Computed values

SiC: 4H-SiC with 1 C, 1 O and 1 P added, in charge state −1, structure 3aade4 by our DFT code (PBEsol) -> E$_{rel}$ (start = 0) 0.21 eV
Na$_{2}$PtC$_{2}$(10-10) surface (space group P-3m1, No. 164) by r2SCAN+rVV10 -> specific surface energy 0.44 J m⁻²
ordered W$_{0.25}$Mo$_{1.75}$N$_{3}$ (space group C2, No. 5) by r2SCAN -> average volume per atom 10.0 Å³ per atom
Pb$_{3}$HgF$_{8}$ (space group Pm-3m, No. 221), element: F, temperature: 800, vacancies: 0 by PET-MAD, by classical dynamics -> log₁₀ of the fluorine tracer diffusion coefficient D* (or its upper limit) in the pristine crystal at 800 K, from MD with a universal interatomic potential -4.87 cm²/s, decimal logarithm of the perfect-crystal fluorine-ion conductivity at 800 K (universal-potential molecular dynamics, estimate or upper limit) 0.31 S/cm, Arrhenius activation energy of F diffusivity in the defect-free lattice from MD with a universal interatomic potential 0.31 eV
surface of H–Si–CH$_{2}$–Si(O)–OH dimers strained by −1% by VASP (PBE, half hole) -> ΔE$_{B}$(O 1s) 0.12 eV, Si 2p binding energy shift of the left atom 0.54 eV
Ni$_{5}$S$_{8}$ (space group R-3m, No. 166) by PBE -> crystallographic density D$_{x}$ 4.49 g/cm³, formation energy ΔE$_{cp}$ relative to the most competing phases 122 meV per atom, atomisation energy per atom 3.94 eV/atom, total density of states (TDOS) at E$_{F}$ 0.63 per eV per atom
Ba$_{2}$MgB$_{6}$O$_{12}$ (space group R-3, No. 148) by a hybrid's calculation of manganese's light (HSE06 ΔSCF on r2SCAN+U's structure, scaled to measurement) -> Mn²⁺ emission energy 2.01 eV
MoNi$_{6}$Si (space group Cmmm, No. 65) by r2SCAN -> average volume per atom 11.0 Å³ per atom
AgAuTe$_{2}$ (space group P4/mmm, No. 123) by r2SCAN+rVV10 -> crystallographic density D$_{x}$ 9.74 g/cm³, formation energy ΔE$_{cp}$ relative to the most competing phases 54 meV per atom, atomisation energy per atom 3.02 eV/atom, total density of states (TDOS) at E$_{F}$ 0.47 per eV per atom
ScNi$_{4}$Zn$_{2}$ (space group P4$_{2}$/mnm, No. 136) by r2SCAN -> crystallographic density D$_{x}$ 7.48 g/cm³, atomisation energy per atom 3.89 eV/atom, total density of states (TDOS) at E$_{F}$ 0.712 per eV per atom
Li$_{2}$PdH$_{2}$ (space group I4/mmm, No. 139) by r2SCAN -> crystallographic density D$_{x}$ 4.14 g/cm³, formation energy ΔE$_{cp}$ relative to the most competing phases -27 meV per atom, atomisation energy per atom 2.85 eV/atom, total density of states (TDOS) at E$_{F}$ 0.07 per eV per atom
LaPd$_{2}$In (space group Fm-3m, No. 225) by PBE -> formation energy per atom -0.71 eV/atom